[DFT-PBE] NiAl [R-3m], (10-10) surface, 6.2 Å film: work function = 4.1 eV; vs measured: NiAl (Pm-3m): work function 4.8 eV (single crystal, (110) face)
[DFT-PBE] WC-type niobium mononitride (11-20) [P-6m2], 5.9 Å thick film: work function = 3.6 eV; vs measured: NbN (phase not stated): work function 3.92 eV
[DFT (LDA)] rutile-type rhodium dioxide (100), 4.5 Å thick film: work function = 6.6 eV
[DFT-PBEsol] orthorhombic TiPdSi2 (100) [Pmn21], 7.8 Å thick film: work function = 4.5 eV
[DFT (LDA)] IrPtSi2 [Pmn21], (100) surface, 5.3 Å film: work function = 5.1 eV
[DFT-r2SCAN] orthorhombic Fe3Co2 (010) [Fmmm], 3.9 Å thick film: work function = 4.8 eV
[DFT-PBEsol] tantalum(IV) sulfide, 2D sheet: work function = 6.0 eV
[DFT-r2SCAN] orthorhombic TiCoSi (100) [Pnma], 9.1 Å thick film: work function = 4.9 eV